DFT results

HfZrSeS5 (space group Pm), pH: 7 by a Pourbaix diagram (r2SCAN+rVV10, with tabulated energies of ions and oxides) -> Gibbs free energy relative to the stable Pourbaix phases at 1.23 V and pH 7 5.82 eV per atom, atomic fraction lost to dissolution or gas evolution at pH 7 and 1.23 V (excluding O and H) 75 %, Pilling–Bedworth ratio for the O-containing solids formed at pH 7 and 1.23 V 0.4
Be2VO3F3 (space group C2), pH: 7 by a Pourbaix diagram (r2SCAN, with tabulated energies of ions and oxides) -> Gibbs free energy relative to the stable Pourbaix phases at 1.23 V and pH 7 0.18 eV per atom, atomic fraction lost to dissolution or gas evolution at pH 7 and 1.23 V (excluding O and H) 50 %, Pilling–Bedworth ratio for the O-containing solids formed at pH 7 and 1.23 V 1.3
Y3Pd2Pt4In3 (space group I4/mmm), pH: 7 by a Pourbaix diagram (r2SCAN, with tabulated energies of ions and oxides) -> Gibbs free energy relative to the stable Pourbaix phases at 1.23 V and pH 7 3.24 eV per atom, atomic fraction lost to dissolution or gas evolution at pH 7 and 1.23 V (excluding O and H) 8 %, Pilling–Bedworth ratio for the O-containing solids formed at pH 7 and 1.23 V 1.4
HfVNiRh5 (space group P4/mmm), pH: 7 by a Pourbaix diagram (r2SCAN, with tabulated energies of ions and oxides) -> Gibbs free energy relative to the stable Pourbaix phases at 1.23 V and pH 7 3.48 eV per atom, atomic fraction lost to dissolution or gas evolution at pH 7 and 1.23 V (excluding O and H) 25 %, Pilling–Bedworth ratio for the O-containing solids formed at pH 7 and 1.23 V 1.7
Mg2In (space group I4_1/amd), pH: 7 by a Pourbaix diagram (r2SCAN, with tabulated energies of ions and oxides) -> Gibbs free energy relative to the stable Pourbaix phases at 1.23 V and pH 7 5.81 eV per atom, atomic fraction lost to dissolution or gas evolution at pH 7 and 1.23 V (excluding O and H) 67 %, Pilling–Bedworth ratio for the O-containing solids formed at pH 7 and 1.23 V 0.9